Computed values

Lu$_{2}$Si$_{2}$O$_{7}$ (Fd-3m, no. 227) / DFT (PBEsol) / average volume per atom 9.8 Å³ per atom [measured: Lu2Si2O7 (C2/m): volume 12.51 Å³/atom (293 K, diffraction)]
PtSn$_{2}$ (Fm-3m, no. 225), fixed PtAl$_{2}$ cell / WC / DOS within ~0.2 eV of E$_{F}$ 0.292 states/eV per atom / mean Fermi velocity ⟨v$_{F}$⟩ 7.511 10⁵ m/s
PtRuNi2Si4 (Pm) / DFT (r2SCAN) (remark: doubtful: it includes the strain energy of another functional's geometry) / formation energy per atom -0.59 eV atom⁻¹
RbMn$_{2}$AsSe (I-4m2, no. 119) / DFT (PBEsol) (remark: not the ground state) / mass density 4.292 g/cm³ / mean distance to the closest neighbouring atom 2.580 Å / a-axis length 4.641 Å / c lattice constant 12.55 Å / mean distance between the manganese site and the 3 closest atoms 2.422 Å
MoRu4 (P-6m2), +2% biaxial strain in the (0001) plane / r2SCAN+rVV10 / DOS within ~0.2 eV of E$_{F}$ 0.915 states/eV per atom
NiSi (Pmmn, no. 59) / WC+SOC / DOS within ~0.2 eV of E$_{F}$ 0.276 states/eV per atom / mean Fermi velocity ⟨v$_{F}$⟩ 5.868 10⁵ m/s
AlAu (R-3m, no. 166) / MS2 / DOS within ~0.2 eV of E$_{F}$ 0.352 states/eV per atom
NiPdRh$_{4}$S$_{8}$ (F-43m, no. 216), under 6 GPa / MACE-MPA-0 (machine-learned potential) / average volume per atom 16.2 Å³ per atom
cubic BaMoO$_{3}$ / DFT (r2SCAN) / average volume per atom 13.2 Å³ per atom
Ca$_{3}$Zr$_{3}$Sn$_{2}$C$_{2}$ (P-4m2, no. 115), -1% (100) biaxial strain / SevenNet-0 (machine-learned potential) / average volume per atom 20.8 Å³ per atom
TiMoGe (P3m1) / DFT (PBEsol) / formation energy per atom -0.05 eV atom⁻¹
Pb$_{4}$C$_{3}$Ge (P-43m, no. 215) / SevenNet-0 (machine-learned potential) / Voigt–Reuss–Hill shear modulus 13.67 GPa / E$_{VRH}$ 38.49 GPa / C$_{11}$ 85.61 GPa / C$_{12}$ 61.31 GPa / C$_{44}$ 14.80 GPa
ordered Ga$_{0.75}$Al$_{0.25}$N (P-43m, no. 215) / DFT (PBEsol) (remark: without LO-TO splitting) / highest phonon wavenumber at q = 0 (without LO–TO splitting) 693 cm^-1
AlGa3B4N4As4 (P-6m2) / PBE+D3 / computed bandgap energy 0.00 eV
Pb$_{2}$SnS$_{2}$Te (Immm, no. 71) / DFT (PBE) / formation energy per atom -0.42 eV atom⁻¹
In$_{5}$N$_{4}$As (R3m, no. 160) / PET-MAD-S 1.6 (machine-learned potential) (remark: without LO-TO splitting) / highest phonon wavenumber at q = 0 (without LO–TO splitting) 580 cm^-1
ordered Mg$_{0.75}$Zn$_{0.25}$O (Imm2, no. 44), -2% axial strain in the [100] direction / DFT (PBE) / first-shell Mg bond distance (max.) 2.163 Å / average transverse strain 0.742 %
ordered PbGe$_{0.5}$Si$_{0.5}$O$_{4}$ (I-4, no. 82) / AM05 (remark: doubtful: it includes the strain energy of another functional's geometry) / formation energy per atom -1.47 eV atom⁻¹
body-centered cubic Mo / DFT (r2SCAN) / DOS within ~0.2 eV of E$_{F}$ 0.568 states/eV per atom / mean Fermi velocity ⟨v$_{F}$⟩ 8.331 10⁵ m/s / Voigt–Reuss–Hill shear modulus 128.5 GPa / E$_{VRH}$ 333.1 GPa / C$_{11}$ 495.0 GPa / C$_{12}$ 160.4 GPa [measured: shear modulus 125 GPa (polycrystal, 293 K), Young's modulus 317 GPa (bcc, 294 K), C11 455 GPa (single crystal), C12 168 GPa (single crystal, 298 K)]
HgAsNI2 (Amm2) / HSE06@PBE / computed direct band gap 2.177 eV
HfO$_{2}$ (P4$_{2}$/nmc, no. 137) / DFT (PBEsol) (remark: doubtful) / static dielectric constant κ 61.5 [measured: HfO2 (phase not stated): static permittivity 25 (gate dielectric)]
ordered LiGa$_{0.5}$Al$_{0.5}$Ge (F-43m, no. 216) / PET-OMat-S (machine-learned potential) / Voigt–Reuss–Hill shear modulus 47.56 GPa / E$_{VRH}$ 113.1 GPa / max. Γ phonon freq. (computed cell) 368.9 cm^-1 / relative energy vs. R3m ordering 0.021 meV atom⁻¹ / Poisson's ratio (Hill) 0.189 / polycrystalline longitudinal elastic wave velocity v$_{l}$ 5.654 km s⁻¹
1T-HfSe$_{2}$ / r2SCAN+D3(BJ) / lowest zone-centre optic mode frequency (negative when imaginary) 106.7 cm^-1
ordered In$_{0.75}$Ga$_{0.25}$Se$_{0.75}$S$_{0.25}$ (P3m1, no. 156) / SevenNet-l3i5+D3(BJ) (machine-learned potential) / Voigt–Reuss–Hill shear modulus 11.86 GPa / E$_{VRH}$ 31.35 GPa / C$_{11}$ 65.31 GPa / C$_{12}$ 32.79 GPa / C$_{13}$ 11.60 GPa / C$_{33}$ 39.15 GPa
Ga4PAsSb2 (R3m) / rVV10 / computed bandgap energy 0.00 eV
IrH$_{3}$ (R-3c, no. 167) / DFT (PBE) / a-axis length 4.221 Å / c lattice constant 10.85 Å / mass density 11.62 g/cm³ / mean distance to the closest neighbouring atom 1.725 Å
Cu$_{2}$CoSnSe$_{4}$ (C2, no. 5), +3% (001) biaxial strain / DFT-LDA / net magnetic moment μ 0.00 μB/atom
V$_{3}$Mn$_{3}$Ga$_{2}$N$_{2}$ (P-4m2, no. 115) / DFT (PBEsol) / net magnetic moment μ 0.38 μB/atom
Al$_{7}$P$_{3}$As$_{2}$Sb$_{2}$ (R3m, no. 160) / SevenNet-0 (machine-learned potential) / average volume per atom 23.9 Å³ per atom
ZrWSi (Ima2, no. 46) / RPBE / DOS within ~0.2 eV of E$_{F}$ 0.576 states/eV per atom
PbSnI6, sheet, +1.2% biaxial strain in its plane / HSE06+D3(BJ) / computed bandgap energy 1.70 eV
SnSe$_{2}$, isolated sheet, ΔL/L$_{0}$ = +2.4% along the in-plane direction orthogonal to a shortest lattice vector, other dimensions clamped / PET-OMat-S (machine-learned potential) / strain energy E$_{s}$ 4.218 meV atom⁻¹ / uniaxial membrane stress (negative in compression) 1.264 N/m